TM gives tetragonal Ca₂Pt₄SnZn₃ (P4̄m2) a DOS within ~0.4 eV of EF of 0.355 states/eV per atom. HSE06 predicts that the (001) facet of monoclinic CaCuLaTe₃ (P2₁/m) (9.6-Å-thick slab) has a computed direct gap Eg,dir of 1.532 eV. PBEsol predicts that a neutral Ni-on-Co antisite (next to 8 Co, 1 Fe and 3 Ni) in FeCo8Ni3 (P-31m) (36-atom cell) has a DOS within ~0.4 eV of EF of 1.098 states/eV per atom, a spin polarization ratio near the Fermi energy of -57.17 %, a net spin magnetic moment per cell of 51.43 μ_B and a maximum local spin moment of 2.479 μ_B. LDA gives cubic ordered Mg₀.₂₅Cd₀.₇₅Te (P4̄3m) a formation energy per atom of -0.48 eV per atom. PBEsol gives a Br atom occupying an As lattice site (6-fold site) in monoclinic As₂W (C2/m) (doped with 12.5% bromine) a DOS within ~0.4 eV of EF of 0.461 states/eV per atom. PBEsol gives tetragonal BiINdO₄Sb (I4/mmm) a total magnetic moment per atom of 0.37 Bohr magnetons per atom. HISS gives a sheet of CrTe2I (C2/m) (2 layers) a conduction-band effective mass of 0.40 m0. r2SCAN predicts that a neutral Ti vacancy in tetragonal Ni₉Ti₂Zn (P4/mmm) (simulation box of 48 atoms) has a DOS within ~0.4 eV of EF of 0.671 states/eV per atom, a spin polarization ratio near the Fermi energy of -49.63 %, a net spin magnetic moment per cell of 8.048 μ_B and a maximum local spin moment of 0.481 μ_B. r2SCAN predicts that the (110) surface of TaWN2 (Cmc21) (8.1 Å film) has a DOS within ~0.2 eV of EF of 0.365 states/eV per atom. WC gives a Rh atom occupying a Fe lattice site in orthorhombic BFe (Cmcm) (sublattice concentration 1/12) a DOS within ~0.4 eV of EF of 0.770 states/eV per atom, a spin polarization ratio near the Fermi energy of -51.59 %, a net spin magnetic moment per cell of 12.05 μ_B and a maximum local spin moment of 1.354 μ_B. PBEsol gives orthorhombic NbPTa₂ (Cmcm) a mean atomic volume of 16.1 Å³/atom. PBEsol predicts that Ga2Al3As2Sb3 (R3m) has a lowest q = 0 optical phonon frequency ν_opt (minus sign if imaginary) of 35.40 cm⁻¹. BLYP gives a neutral Ca vacancy in CaGeO3 (R-3) (40-atom cell) a net spin magnetic moment per cell of 2 μ_B and a maximum local spin moment of 0.355 μ_B. HSE06 predicts that the (010) surface of La2AlSi (P21/m) (12.2 Å film) (remark: doubtful: it includes the strain energy of another functional's geometry) has a surface energy of 1.03 J/m2. r2SCAN predicts that the (112̄0) facet of trigonal AgAu₂CoIn (P3m1) (6.5-Å-thick slab) has a DOS within ~0.2 eV of EF of 0.392 states/eV per atom, a spin polarization ratio near the Fermi energy of -8.17 % and a maximum local spin moment of 2.042 μ_B. r2SCAN predicts that a neutral S vacancy in rhombohedral Al₂S₃ (R3̄) (simulation box of 70 atoms) has a computed width of the largest electronic gap close to EF of 1.794 eV and a computed E_gap (HOMO-LUMO) of 1.794 eV. Experiment gives undoped Al2S3 (α, P61) a band gap of 4.1 eV (300 K). PET-MAD-S 1.6 (machine-learned potential) gives the (001) surface of TaPd2 (I4/mmm) (16.7 Å film) a surface energy of 2.00 J/m2. DD-PBE0 gives RbCrSe2 (R-3m) a computed width of the largest electronic gap close to EF of 1.526 eV, a computed E_gap (HOMO-LUMO) of 1.526 eV and a maximum local spin moment of 3.133 μ_B. PBEsol gives tetragonal Co₄Ge₂La₃ScSi₂ (I4mm) (remark: doubtful: it relaxed to a cell whose proportions differ from the given one's by over 8%) a longitudinal sound velocity vl (polycrystalline) of 4.097 km/s, a polycrystalline shear wave velocity of 2.200 km/s and a Debye temperature (elastic) of 276.7 K. GAM gives monoclinic AuPt₂Zn₆ (C2/m) a DOS within ~0.4 eV of EF of 0.271 states/eV per atom. optB88-vdW gives the (0001) facet of Ni3Ti-type Pt₃Ti (6.7-Å-thick slab) a work function Φ of 5.48 eV. As measured, Pt3Ti (Pm-3m) has a work function of 5.02 eV (single crystal, (111) face, ultraviolet photoelectron spectroscopy). PBEsol gives a neutral Mg vacancy (site 1 of 3) in monoclinic CdMg₃O₇Zn₃ (Cm) (28-atom simulation cell, with respect to the elemental phases) (remark: doubtful) a defect formation energy of 8.16 eV. PBEsol predicts that the (101) facet of tetragonal Br₄Cl₂NiRb₂ (I4/mmm) (17.3-Å-thick slab) has a CBM depth below vacuum of 5.86 eV. r2SCAN+D3(BJ) gives the (001) surface of BaTiS4 (C2/c) (11.1 Å film) a VBM depth below vacuum of 5.42 eV.